Simulation summary

TiTe2 in I4/mmm, No. 139 / r2SCAN+rVV10 (remark: without LO-TO splitting) / maximum zone-center phonon frequency (no LO-TO splitting) 198 cm^-1
Ti2MoSi in P42/mmc / DFT-PBEsol (remark: without LO-TO splitting) / maximum zone-center phonon frequency (no LO-TO splitting) 332 cm^-1
kesterite-type Cu2ZnSnSe4 / DFT-r2SCAN (remark: without LO-TO splitting) / maximum zone-center phonon frequency (no LO-TO splitting) 225 cm^-1 [experiment: highest zone-centre phonon = 236 cm⁻¹ (powder, Raman)]
ordered Sn0.1Ge0.3Si0.6 in R3m, No. 160 / DFT-PBEsol (remark: without LO-TO splitting) / maximum zone-center phonon frequency (no LO-TO splitting) 470 cm^-1
α′-Ag3In in Pm-3m, +2.25% shear strain between [001] and [110] / HISS (remark: without LO-TO splitting) / maximum zone-center phonon frequency (no LO-TO splitting) 150 cm^-1
Co2MnSb in Fm-3m, No. 225, fixed Co2MnGa cell / DFT-PBEsol (remark: without LO-TO splitting) / maximum zone-center phonon frequency (no LO-TO splitting) 318 cm^-1
LaZnSi in Imma, No. 74 / DFT-PBEsol (remark: without LO-TO splitting) / maximum zone-center phonon frequency (no LO-TO splitting) 388 cm^-1
CGe8Si3 in P3m1 / GFN1-xTB (tight binding) (remark: without LO-TO splitting) / maximum zone-center phonon frequency (no LO-TO splitting) 518 cm^-1
CsNS3 in R3m, No. 160 / DFT-r2SCAN (remark: without LO-TO splitting) / maximum zone-center phonon frequency (no LO-TO splitting) 810 cm^-1
zinc-blende MgSe / PBEsol+D3 (remark: without LO-TO splitting) / maximum zone-center phonon frequency (no LO-TO splitting) 289 cm^-1
ZnAl2Se4 in P-42m, -0.75% uniaxial strain along [110] / DFT-r2SCAN (remark: without LO-TO splitting) / maximum zone-center phonon frequency (no LO-TO splitting) 411 cm^-1
Hf2VN3 in Immm / PET-OMat-S (machine-learned potential) (remark: without LO-TO splitting) / maximum zone-center phonon frequency (no LO-TO splitting) 567 cm^-1